{"formula": "orthorhombic CuGeO3", "sg": "Pmma", "case": "H substituting for O (3-fold site), 1 in 18", "experimental value": "undoped CuGeO3 (Pmma): optical gap = 3.5 eV (roughly, at an unstated temperature, from the absorption edge)", "xc": "LC-ωPBE", "remark": "not the ground state; doubtful", "calculated widest gap near the Fermi level [eV]": 5.524}
{"formula": "KAcSeTe", "sg": "R3m, No. 160", "xc": "DFT (PBEsol)", "calculated widest gap near the Fermi level [eV]": 1.878, "calculated gap between filled and empty levels [eV]": 1.878}
{"formula": "Sr2InSbO6", "sg": "C2/m", "case": "neutral O vacancy (4-fold site), 30-atom cell", "experimental value": "Sr2InSbO6 (P21/c): optical gap = 4.0 eV (roughly, leaving aside a weak absorption at lower energies, at room temperature, by diffuse reflectance, on a powder)", "xc": "hybrid DFT (HSE06)", "calculated widest gap near the Fermi level [eV]": 2.381, "calculated gap between filled and empty levels [eV]": 2.381}
{"formula": "InGa5S6", "sg": "P3m1, No. 156", "case": "Sn on the In site, 1 out of 4", "xc": "HSE06+D3(BJ)", "remark": "doubtful", "calculated widest gap near the Fermi level [eV]": 1.562, "net spin moment of the cell [μB]": 0.500, "largest spin moment on one atom [μB]": 0.026}